Task: estimate the DFT (r2SCAN) result for the (201) surface of AgZn23O24 (C2/m).
Answer: specific surface energy 0.9 J/m²

Task: estimate the DFT (r2SCAN) result for layered perovskite Ti3La2K2O10.
Answer: E_form -3.3 eV/atom

Task: estimate the r2SCAN+U+rVV10 result for Cr4O5F2 (P1).
Answer: energy barrier for interlayer sliding 1.86 meV/Å²

Task: estimate the RPBE result for MoTaB2 (#12).
Answer: nitrogen adsorption energy calculated with the RPBE functional -1.31 eV

Q: What does DFT (r2SCAN) give for IrMg2Ge (#194)?
A: The magnetization M is 0.0 μB/atom.

Task: estimate the DFT (r2SCAN) result for ordered Mg0.5Hg0.5SiN2 (#82).
Answer: E_form -0.8 eV/atom

Q: What does DFT (r2SCAN) give for TaTi7Cu6La2O24 (#148)?
A: The E_form is -2.7 eV/atom.

Task: estimate the DFT (r2SCAN) result for BeMgC (#194).
Answer: crystal density 2.64 g/cm³ and cohesive energy 4.34 eV/atom

Q: What does r2SCAN+rVV10 give for YbOHCl (#186)?
A: The shear modulus is 25 GPa and the E is 64 GPa.

Task: estimate the band alignment in G0W0 (on r2SCAN's bands) result for GaInSeS2 (0001) (#164) (remark: about 1.8 eV more on a face of like energy).
Answer: G0W0 ionization potential of the most stable surface 6.30 eV and depth of the G0W0 quasiparticle conduction band edge below the vacuum level 4.10 eV

Q: What does hybrid DFT (HSE06) give for CaZn3O4 (Pmn21)?
A: The theoretical Eg is 3.2 eV.

Task: estimate the r2SCAN+rVV10 result for InScNa2S4 (#10).
Answer: shear modulus 36 GPa and E 89 GPa

Q: What does DFT (r2SCAN) give for Zr4Mg3N7 (#160)?
A: The magnetization M is 0.0 μB/atom.

Task: estimate the r2SCAN+rVV10 result for eta-Sn4Au (#68).
Answer: magnetization M 0.0 μB/atom

Task: estimate the hybrid DFT (HSE06) result for VNa3Se4 (#19).
Answer: theoretical lowest direct bandgap 1.97 eV

Q: What does DFT (r2SCAN) give for Bi2Pd (#225)?
A: The atomic volume is 26 Å3/atom.
When Bi2Pd (I4/mmm) is measured, the volume is 24.46 Å³/atom (diffraction).

Q: What does DFT (r2SCAN) give for the (010) surface of CsAg7Bi8F32 (Immm)?
A: The specific surface energy is 0.3 J/m².

Task: estimate the hybrid DFT (HSE06) result for TaAgCs2TeS3 (#9).
Answer: theoretical Eg 2.9 eV

Task: estimate the DFT (r2SCAN) result for CdAg3O4 (#223).
Answer: E_form -0.4 eV/atom

Q: What does DFT (r2SCAN) give for Sn13Ru4Ba3 (#223)?
A: The bulk elastic modulus is 72 GPa.

Q: What does DFT (r2SCAN) give for ScIr5As (P4/mmm)?
A: The bulk elastic modulus is 255 GPa.

Task: estimate the r2SCAN+rVV10 result for AlCdNaS3 (#9).
Answer: atomic volume 24 Å3/atom

Q: What does r2SCAN+rVV10 give for Ag3Al5S9 (P1)?
A: The magnetization M is 0.0 μB/atom.

Q: What does r2SCAN+rVV10 give for Cd9Hg2 (#187)?
A: The atomic volume is 22 Å3/atom.